1. MnMoN₂ (P6₃/mmc): AM05 (remark: doubtful) spin polarisation near the Fermi level -7.03 %
2. spinel ZnNi₂O₄: DFT-PBE (remark: doubtful: the average over energy may be far from the value at the Fermi level itself, and can even change the other way) spin polarisation near the Fermi level 88.93 %
3. WTiS₃Te (P3m1): PBE+D3(BJ) (remark: doubtful) spin polarisation near the Fermi level 39.10 %
4. CdCuO₂ (P3m1), uniaxial strain ∥ [0001]: +2.4%, transverse dimensions constant: DFT-PBEsol spin polarisation near the Fermi level -33.91 %, uniaxial stress, positive in tension 4.487 GPa
5. NbCoAl₂ (P4/mmm): WC (remark: doubtful) spin polarisation near the Fermi level -18.70 %, largest spin moment on one atom 0.438 μB
6. MnS2 (Pa-3), on the lattice of MnSe2: DFT-PBEsol spin polarisation near the Fermi level -18.55 %, largest spin moment on one atom 2.859 μB [measured: unstrained MnS2 (Pa-3): ordered moment = 5 μB (for Mn, 4.2 K)]
7. cubic SRO: DFT (LDA) spin polarisation near the Fermi level 10.67 %
8. Cr₃SnO₈ (C2/m), (001) biaxial strain, ε = +1.5%: DFT (LDA) (remark: doubtful: the average over energy may be far from the value at the Fermi level itself, and can even change the other way) spin polarisation near the Fermi level 88.05 %
9. Fe₆CoNi₅ (P4/mmm), (001) biaxial strain, ε = +3%: WC spin polarisation near the Fermi level -51.21 %, largest spin moment on one atom 2.631 μB
10. Ti₃Cr₃C₂N₄ (P3m1): revPBE spin polarisation near the Fermi level 28.29 %
11. Ge₂V₂Te₅ (P3̄m1): rev-vdW-DF2 spin polarisation near the Fermi level 95.30 %, largest spin moment on one atom 2.041 μB
12. VSnS₂Se₂, two-dimensional structure: DFT-PBEsol (remark: doubtful) spin polarisation near the Fermi level 37.37 %, largest spin moment on one atom 0.724 μB
13. Li6CoSn2 (P-62m): DFT (LDA) spin polarisation near the Fermi level -58.62 %, largest spin moment on one atom 1.242 μB
14. post-perovskite calcium iridate, under 8 GPa: DFT-PBE spin polarisation near the Fermi level -10.39 %
15. K₂ReF₄Cl₂ (P4/mmm): DFT (LDA) spin polarisation near the Fermi level -10.74 %, largest spin moment on one atom 2.389 μB
16. HfTaTiO₆ (Imm2): DFT (r2SCAN) spin polarisation near the Fermi level 99.66 %, largest spin moment on one atom 0.866 μB
17. Mn₃Co₆Ga₂Sn (P3̄m1), -1.2% [0001] uniaxial strain: DFT-PBEsol (remark: doubtful: the average over energy may be far from the value at the Fermi level itself, and can even change the other way) spin polarisation near the Fermi level 56.69 %
18. MnFe3N (Pm-3m), -1% uniaxial strain along [110]: DFT-PBEsol spin polarisation near the Fermi level -13.25 %, largest spin moment on one atom 3.505 μB, energy relative to the unstrained cell 0.362 meV/atom, uniaxial stress, positive in tension -0.896 GPa
19. La₂MoN₂O₂ (P6̄m2), under 1.5 GPa: DFT-PBEsol (remark: doubtful) spin polarisation near the Fermi level -17.24 %
20. strontium nickel tungstate (Sr₂NiWO₆) (P4/mbm): DFT-PBEsol spin polarisation near the Fermi level -44.17 %, largest spin moment on one atom 0.704 μB, energy relative to the I4/m order 81.40 meV/atom [measured: Sr2NiWO6 (tetragonal B-site ordered double perovskite, I4/m): ordered moment = 1.9 μB (for Ni, 1.5 K, neutron powder diffraction)]
21. NaLiMn₂Se₄ (Pm): DFT-PBE spin polarisation near the Fermi level 99.76 %, largest spin moment on one atom 3.721 μB
22. Bi2RuFeO6 (R3): DFT (r2SCAN) spin polarisation near the Fermi level 1.57 %, largest spin moment on one atom 3.925 μB
23. Cs₂CuF₄ (I4/mmm), at the lattice parameters of Cs₂AgF₄: DFT-PBE spin polarisation near the Fermi level -99.88 %, largest spin moment on one atom 0.703 μB
24. Heusler VMn2Al (Fm-3m): DFT-PBEsol (remark: doubtful: the average over energy may be far from the value at the Fermi level itself, and can even change the other way) spin polarisation near the Fermi level -78.02 %
25. Ca₂TiRuO₆ (P4/mmm): DFT-PBEsol (remark: doubtful) spin polarisation near the Fermi level 24.56 %, largest spin moment on one atom 0.487 μB
26. BaCoSO (Cmcm), +1.5% [010] uniaxial strain: DFT-PBEsol (remark: doubtful) spin polarisation near the Fermi level -48.43 %
27. Sr₂ZrRuO₆ (P4/mmm), under 8 GPa: RPBE spin polarisation near the Fermi level -7.06 %
28. Fe3Ni2 (C2/m): DFT-PBEsol (remark: doubtful) spin polarisation near the Fermi level -43.43 %
29. MnPtSb (P4̄3m): SCAN spin polarisation near the Fermi level -9.63 %, largest spin moment on one atom 4.127 μB [measured: MnPtSb (half-Heusler, F-43m): ordered moment = 4.02 μB (for Mn, spin moment only, XMCD sum rules)]
30. L21 Ru₂FeSi: DFT-PBE spin polarisation near the Fermi level 51.85 %, Drude plasma energy (mean over directions) 4.361 eV, resistivity times mean free path, ρλ (mean over directions) 10.50 10⁻¹⁶ Ω m²
31. chromium vanadate (CrVO₄) (Pmn2₁), at the lattice parameters of CrNbO₄: AM05 (remark: doubtful: the average over energy may be far from the value at the Fermi level itself, and can even change the other way) spin polarisation near the Fermi level 95.82 %
32. praseodymium cuprate (Pr₂CuO₄) (I4/mmm), -2% [100] uniaxial strain: DFT-PBEsol spin polarisation near the Fermi level 96.01 %, largest spin moment on one atom 1.688 μB, uniaxial stress, positive in tension -4.051 GPa [measured: unstrained Pr2CuO4 (I4/mmm): ordered moment = 0.45 μB (single crystal, for Cu, 20 K, single-crystal neutron diffraction)]